Simulation summary

optB88-vdW gives Ca₄MgTe₄S (space group Immm) a V/N of 30 Å3/atom.
DFT-HSE06 predicts that a Na atom occupying a Rb lattice site (Na_{Rb}) in ordered Cs₀.₇₅Rb₀.₂₅Br (space group I4/mmm) (on 1 of 5 sublattice sites) has an energy of substitution of 0.8 eV.
DFT-r2SCAN predicts that In3GaSb2As2 (space group Amm2) has a ΔE_mix vs. Amm2 In₃GaAs₄ and Amm2 In₃GaSb₄ of 3.168 meV per atom.
DFT-r2SCAN predicts that a neutral missing O atom (v_{O}) (site 1 of 6) in BaLaZnNbO₆ (space group P1) (40-atom supercell, referenced to the pure elements) has a ΔEf of 5.6 eV.
r2SCAN+SOC predicts that the Ni₂AgSn(100) surface (space group Ama2) (4.4 Å thin film) has a WF of 4.5 eV.
PET-MAD-S 1.6 (machine-learned potential) gives Y₂ScIrGa₃SnGe (space group Pm) a shear modulus (VRH average) of 52.48 GPa, a Young's modulus (Voigt–Reuss–Hill average) of 129.9 GPa, a max. Γ phonon freq. (computed cell) of 232.7 1/cm, a ΔE_mix vs. Amm2 Y₂ScIrGa₃Ge₂ and Amm2 Y₂ScIrGa₃Sn₂ of 10.20 meV per atom, an isotropic Poisson ratio (VRH) of 0.238 and a polycrystalline longitudinal sound velocity of 4.491 km/s.
OFR2 gives a neutral Ga vacancy (site 1 of 2) in In3Ga2As2Sb3 (space group Imm2) (30-atom cell, from the pure elements) (remark: doubtful: it includes the strain energy of another functional's geometry) a ΔEf of 2.7 eV.
rigid-ion Morse (force field) predicts that the Al₂O₃(010) surface (space group P2₁/c) (12.0 Å thin film) has a surface energy γ of 2.0 J m⁻². Measurements on Al2O3 (phase not stated) find a mean surface energy of 0.905 J/m² (face).
r2SCAN+SOC gives the (001) surface of Au5Cu4 (space group I4/mmm) (7.3 Å film) a WF of 4.7 eV.
DFT (LDA) gives the TlFeS₂(100) surface (space group C2/m) (10.1 Å thin film) (remark: not the ground state; doubtful: it includes the strain energy of another functional's geometry) a surface energy γ of 0.3 J m⁻².
r2SCAN+D3(BJ) gives a sheet of HfTeSe4 (space group P2/m) (1 layer) a valence band maximum below the vacuum level of 5.8 eV.
DFT-PBEsol gives Y₈IrSi₁₅ (space group P6̄m2) an electronic density of states near the Fermi level (within about 0.4 eV) of 0.406 states/eV per atom.
r2SCAN+D3(BJ) predicts that double perovskite La₂ZnIrO₆ has a largest local magnetic moment (spin contribution) of 0.528 μ_B. When it is measured, the ordered moment is 0.87 μB (monoclinic double perovskite, for Ir, 1.8 K, neutron powder diffraction).
DFT-PBEsol gives the Pt₅Ni₄(110) surface (space group I4/mmm) (5.7 Å thin film) a WF of 5.5 eV.
DFT-r2SCAN predicts that a Se atom occupying a Ni lattice site (Se_{Ni}) in Ba₃NiO₄ (space group R3̄c) (on 1 of 4 sublattice sites) has an a-axis lattice constant of 7.883 Å, a lattice constant c of 16.63 Å, a doped-site bond distance d_avg, averaged over the 3 nearest neighbours of 1.992 Å and a change in average atomic volume of 1.162 %.
vdW-DF3-opt1 gives the ordered SnSi₁.₅Ge₁.₅C(100) surface (space group I4̄m2) (3.7 Å thin film) (remark: doubtful) an electronic density of states near the Fermi level (within about 0.2 eV) of 0.357 states/eV per atom.